First-principles data

When TiSrF6 in No. 166 (biaxial ε_∥ = -1.5%, (0001) plane) is calculated with PBEsol, the mean atomic volume is 12.6 A^3/atom. When Ti3Co2Ga3 in P-62m is calculated with LDA, the mean atomic volume is 13.6 A^3/atom. We ran LDA on Ir4Fe in No. 166 and found that its mean atomic volume is 13.4 A^3/atom. We ran MACE-MPA-0 (machine-learned potential) on BaSi in No. 63 and found that its mean atomic volume is 31.6 A^3/atom. As measured, it has a volume of 30.97 Å³/atom (diffraction). When tetragonal SrC2 (biaxial ε_∥ = -2.4%, (110) plane) is calculated with PBEsol, the mean atomic volume is 17.7 A^3/atom. Experiment gives unstrained SrC2 (I4/mmm) a volume of 19.09 Å³/atom (diffraction). We ran LDA on SnHgCu2Te4 in No. 121 and found that its mean atomic volume is 29.1 A^3/atom. When Ca4Si2Se7S in Pm is calculated with PBEsol, the mean atomic volume is 24.6 A^3/atom. We ran PBEsol on Al2In2PN3 in No. 156 and found that its mean atomic volume is 15.3 A^3/atom. When Cu2Pd3Mg in No. 164 is calculated with r2SCAN, the mean atomic volume is 13.8 A^3/atom. We ran r2SCAN on AcCsF4 in No. 123 (uniaxial strain ∥ [001]: +2%) and found that its mean atomic volume is 21.4 A^3/atom. When ScGeSbTe4 in R3m (-1.5% biaxial strain in the (0001) plane) is calculated with r²SCAN+rVV10, the mean atomic volume is 29.7 A^3/atom. We ran PET-OMat-S (machine-learned potential) on TaMgN2 in No. 123 and found that its mean atomic volume is 10.3 A^3/atom.